Simulation summary

Formula & Symmetry & Functional & Result & experiment \\
\hline
LaMg4Zn2 intermetallic & P4_2/mnm, no. 136 & DFT-r2SCAN & reflectance (450 nm) 63 %; reflectance (550 nm) 73 %; reflectance (633 nm) 75 %; reflectance (650 nm) 75 % & - \\
potassium yttrium beryllium telluride KYBeTe3 & Cmcm, no. 63 & r2SCAN+rVV10 & volume 31.4 Å³ per atom & - \\
Sc2Hf3Al intermetallic & Cmmm, no. 65 & DFT-r2SCAN & colour CIELAB (L*) 79; colour CIELAB (a*) 3; colour CIELAB (b*) 4; colour CIELAB (C*) 5 & - \\
c-HfO2 & - & GW (G₀W₀@r2SCAN) & calculated least direct gap 5.80 eV; quasiparticle weight at valence top 0.79; quasiparticle weight at conduction bottom 0.83; calculated band gap with spin-orbit coupling 5.81 eV; calculated least direct gap with spin-orbit coupling 5.81 eV & HfO2 (monoclinic, P21/c): smallest direct gap 5.61 eV (powder, 300 K, diffuse reflectance); HfO2 (phase not stated): band gap 6.0 eV (gate dielectric) \\
strontium palladium copper phosphide Sr2Pd4CuP3 & P-4m2, no. 115 & DFT-r2SCAN & resistivity times mean free path along worst axis 23.2 ×10⁻¹⁶ Ω m² & - \\
hafnium titanium nitride Hf2Ti3N4 & P-3m1, no. 164 & DFT-r2SCAN & permittivity at 633 nm (ε1) -6.3; permittivity at 633 nm (ε2) 12 & - \\
Ac2NpN2Te2 & C2/m, no. 12 & r2SCAN+rVV10 & bulk modulus 65 GPa & - \\
rubidium manganese fluoride RbMnF4 & P2_1/c, no. 14 & DFT-HSE06 & calculated least direct gap 3.78 eV & - \\
Au2Ga13 intermetallic & P-1, no. 2 & DFT-r2SCAN & nearest neighbours (Ga–Ga) 2.60 Å; nearest neighbours (Au–Ga) 2.61 Å & - \\
potassium hafnium sulfide K3HfS3 & C2/m, no. 12 & r2SCAN+rVV10 & formation energy -1.50 eV per atom & - \\
BaRh2Zn2 intermetallic & I4/mmm, no. 139 & DFT-r2SCAN & plasma frequency 3.54 eV; rms Fermi velocity 5.34 ×10⁵ m/s; resistivity times mean free path 22.0 ×10⁻¹⁶ Ω m²; lowest plasma frequency 2.96 eV; highest plasma frequency 3.80 eV; resistivity times mean free path along best axis 19.8 ×10⁻¹⁶ Ω m² & - \\
Cs2RbVOF5 & I4mm, no. 107 & r2SCAN+U & electrons per atom (filled shells, O 2p) 4.8; band centre from the valence band top (filled shells, O 2p) -2.96 eV; electrons per atom (filled shells, F 2p) 5.7; band centre from the valence band top (filled shells, F 2p) -4.01 eV & - \\
calcium tantalum molybdenum nitride Ca3Ta3MoN8 & R-3m, no. 166 & DFT-r2SCAN & quadrupole coupling size (Ta) 801 MHz; highest NQR line (Ta) 166 MHz; field gradient Vzz (Mo) -3.44 ×10²¹ V/m²; field gradient's asymmetry (Mo) 0.95; quadrupole coupling size (Mo) 1.83 MHz; highest NQR line (Mo) 0.488 MHz & - \\
CaAu2Al2 intermetallic & P4/nmm, no. 129 & DFT-r2SCAN & width of hyperbolic range 0.00 eV; mean interband ε2 from 800 to 2500 nm 48 & - \\
barium aluminum silicide BaAl2Si2 & I4/mmm, no. 139 & DFT-r2SCAN & mean interband ε2 from 800 to 2500 nm 9.6 & - \\
strontium aluminum germanide SrAl2Ge2 & Pnma, no. 62 & DFT-r2SCAN & nearest neighbours (Al–Ge) 2.51 Å; nearest neighbours (Sr–Ge) 3.21 Å & - \\
MgHfCuAu intermetallic & F-43m, no. 216 & DFT-r2SCAN & mean Bader charge (Mg) 1.59 e; mean Bader charge (Hf) 1.61 e; mean Bader charge (Cu) -1.01 e; mean Bader charge (Au) -2.19 e & - \\
LaRu2Sb2 & I4/mmm & DFT-r2SCAN & absorption of a small sphere in water (400 to 700 nm) 15 μm²/μm³; absorption of a small sphere in water (700 to 1350 nm) 6.9 μm²/μm³ & - \\
silver niobium fluoride AgNb2F11 & Ibam, no. 72 & DFT-HSE06 & calculated least direct gap 4.17 eV; calculated band gap with spin-orbit coupling 3.97 eV; calculated least direct gap with spin-orbit coupling 4.02 eV & - \\
cesium actinium titanium oxide Cs2Ac2Ti3O10 & I4/mmm, no. 139 & DFT-r2SCAN & formation energy -3.29 eV per atom & - \\
C14H14BrNO4 & P2_1, no. 4 & r2SCAN+rVV10 & volume 9.9 Å³ per atom & - \\
ZnGaSnSb3 & Imm2 & r2SCAN+rVV10 & states at the Fermi level per eV per atom of its element (Sb 5p) 0.005 & - \\
Sc2RuGeSi & C2/m & DFT-r2SCAN & resistivity times mean free path along worst axis 48.0 ×10⁻¹⁶ Ω m² & - \\
ErNiIn intermetallic & P-62m, no. 189 & DFT-r2SCAN & states at the Fermi level 0.83 per eV per atom & - \\
rubidium promethium neptunium sulfide Rb2Pm2NpS6 & C2/m, no. 12 & r2SCAN+rVV10 shifted to the HSE06 gap & refractive index at 589 nm (perpendicular to the ab plane) 2.04; refractive index at 589 nm (at 5° from a) 2.23; refractive index at 589 nm (at 5° from b) 2.24 & - \\
Pd2GaTe & P21/c & DFT-r2SCAN & plasma frequency 3.46 eV; rms Fermi velocity 5.22 ×10⁵ m/s; resistivity times mean free path 22.5 ×10⁻¹⁶ Ω m²; lowest plasma frequency 2.62 eV; highest plasma frequency 4.21 eV; resistivity times mean free path along best axis 15.3 ×10⁻¹⁶ Ω m² & - \\
scandium magnesium silicide ScMgSi & I4/mmm, no. 139 & DFT-r2SCAN & permittivity at 633 nm (ε1) 6.5; permittivity at 633 nm (ε2) 19 & - \\
Mn2SiSe4 & Pnma, no. 62 & DFT-r2SCAN & mean electron effective mass 0.69 electron masses & - \\
C15H12MoN2O6 & P-1 & r2SCAN+rVV10 & mean Bader charge (N) -0.86 e; mean Bader charge (H) 0.12 e; mean Bader charge (Mo) 2.73 e; mean Bader charge (C) 0.27 e; mean Bader charge (O) -1.08 e & - \\
silver copper selenide AgCuSe & Cm, no. 8 & DFT-r2SCAN & energy above hull 49 meV/atom; cohesive energy 3.20 eV/atom; density 6.81 g/cm³ & AgCuSe (eucairite, orthorhombic): density 7.887 g/cm³ (298 K, X-ray density) \\
C8H7FO3 & C2, no. 5 & r2SCAN+rVV10 & nearest neighbours (H–O) 0.98 Å; nearest neighbours (C–H) 1.08 Å; nearest neighbours (C–O) 1.22 Å; nearest neighbours (C–F) 1.35 Å; nearest neighbours (C–C) 1.38 Å & - \\
sodium magnesium hydride NaMgH3 & Pnma, no. 62 & DFT-r2SCAN & electrons per atom (filled shells, H 1s) 1.7; band centre from the valence band top (filled shells, H 1s) -1.99 eV & - \\